DFT results

crystal  space group  system  functional  volume [Å³/atom]  lab value
In2Ga4N4SbAs  C2  -  PET-OMat-S (machine-learned potential)  19.3  -
tetragonal MoRuSi  #107  -  AM05  13.3  -
HfRu2Ge  Fm-3m  -  vdW-DF-C09  15.0  -
monoclinic Sn2TaSe4Te2  #12  -1% biaxial strain in the (001) plane  LDA  25.3  -
monoclinic RhAs2  #14  -  PBEsol  17.1  -
wurtzite CdSe  #186  -  PET-MAD-S 1.6+D3(BJ) (machine-learned potential)  28.3  volume = 28.05 Å³/atom (diffraction)
Zr2N2O  I4/mmm  +0.8% biaxial strain in the (001) plane  r2SCAN  18.0  -
orthorhombic Zr3MoSi2  #42  -  HSE06  17.7  -